DFT-r2SCAN run on FeSbSe [P21/c, No. 14] finished: volume = 18.0 Å³ per atom
PBEsol+D3(BJ) run on AgCuAlGaSe4 [Pm, No. 6] finished: volume = 22.6 Å³ per atom
MEAM (force field) run on FeCo3Ni8 [P-31m, No. 162] finished: volume = 11.1 Å³ per atom
DFT-PBEsol run on In2Al2N3P [P3m1, No. 156] finished: volume = 14.7 Å³ per atom
r2SCAN+D3(BJ)-ATM run on Sr5CaZn4 [P4/mmm] finished: volume = 32.3 Å³ per atom
HISS+SOC run on BaAlAsPO8 [P3m1, No. 156] finished: volume = 14.0 Å³ per atom
SevenNet-0 (machine-learned potential) run on Y3RhAl3Sn2 [P-62m, No. 189] finished: volume = 22.0 Å³ per atom
DFT-PBEsol run on ordered Sr0.5Ca0.5PtAl3 [Amm2, No. 38] finished: volume = 19.9 Å³ per atom
r2SCAN+D4 run on tetragonal CeC2 [I4/mmm] finished: volume = 14.8 Å³ per atom [experiment: volume 16.21 Å³/atom (diffraction)]
DFT-PBEsol run on Ni6CoCu2In6 [R-3] finished: volume = 15.4 Å³ per atom
DFT-PBEsol run on magnesium sulphide [P63mc, No. 186] finished: volume = 22.5 Å³ per atom [experiment: MgS (Fm-3m): volume 17.61 Å³/atom (diffraction)]
BEEF-vdW run on V3Pd6Cu2Ag [Cmmm, No. 65] finished: volume = 14.8 Å³ per atom
PET-OMat-S (machine-learned potential) run on InAlBAs3 [Pm, No. 6] finished: volume = 21.8 Å³ per atom
DFT-r2SCAN run on Mg4ZnSTe3Se [P1] finished: volume = 28.7 Å³ per atom
DFT-r2SCAN run on MoRu2Co [P-6m2, No. 187] finished: volume = 13.5 Å³ per atom
DFT-r2SCAN run on Ag2HgGeS2Te2 [C2, No. 5] finished: volume = 27.1 Å³ per atom
optB86b-vdW run on Ta12OsRu3 [I4/mmm, No. 139] finished: volume = 16.8 Å³ per atom
r2SCAN+D3(BJ)-ATM run on Mg3Ir2CuIn3 [P-62m, No. 189] finished: volume = 17.5 Å³ per atom
DFT-r2SCAN run on BaMg2Au3 [P4/mmm] finished: volume = 21.5 Å³ per atom
DFT-PBEsol run on SrCaSn [P-62m, No. 189] finished: volume = 33.9 Å³ per atom [experiment: SrCaSn (Pnma): volume 35.12 Å³/atom (diffraction)]
DFT-r2SCAN run on LaScNi2Sn2 [P-3m1, No. 164] finished: volume = 20.9 Å³ per atom
SevenNet-0 (machine-learned potential) run on V3P [Pm-3n, No. 223] finished: volume = 12.5 Å³ per atom
MEAM (force field) run on MnFe3 [P63/mmc, No. 194] finished: volume = 11.9 Å³ per atom
DFT-HSE06 run on NbSe [P-6m2] finished: volume = 17.3 Å³ per atom